{"formula": "In2SeS", "sg": "P3m1", "xc": "LDA", "calculated widest DOS gap near the Fermi level EF [eV]": 0.326, "calculated E_LUMO − E_HOMO [eV]": 0.326}
{"formula": "tetragonal Rh₃Ti₂Mg", "sg": "P4/mmm", "xc": "r2SCAN+SOC", "D(E) averaged from about 0.4 eV below to about 0.4 eV above EF [states/eV per atom]": 0.736}
{"formula": "tetragonal ZnNiHf₂N", "sg": "P4/nmm", "case": "(100) face, 8.5 Å thick", "xc": "r2SCAN+SOC", "D(E) averaged from about 0.2 eV below to about 0.2 eV above EF [states/eV per atom]": 0.364}
{"formula": "MgTi2Nb", "sg": "P4/mmm", "case": "V substituting for Ti, 1 in 16", "xc": "r²SCAN", "length of lattice vector a [angstrom]": 3.308, "cell parameter along the c axis [angstrom]": 6.757, "average distance from the impurity site to the 13 nearest atoms [angstrom]": 2.990, "volume change per atom [%]": -0.746}
{"formula": "paraelectric SbSI", "sg": "Pnma", "xc": "r2SCAN+rVV10", "calculated widest DOS gap near the Fermi level EF [eV]": 1.891, "calculated E_LUMO − E_HOMO [eV]": 1.891, "measured": "band gap = 1.89 eV (paraelectric orthorhombic Pnma, single crystal, 300 K, optical absorption spectroscopy)"}
{"formula": "tetragonal Zn₂PdNi₁₁Mo₂", "sg": "I4/mmm", "xc": "BEEF-vdW", "formation enthalpy [eV atom⁻¹]": -0.10}
{"formula": "Ti2V2C3", "sg": "C2/m", "xc": "GGA-PBEsol", "Debye temperature derived from elastic moduli [K]": 817.8}
{"formula": "rock-salt YN", "sg": "Fm-3m", "case": "Ru substituting for Y, 25% Ru", "xc": "LDA", "M_tot per cell [μ_B]": 0.991, "maximum site-projected spin moment [μ_B]": 0.585}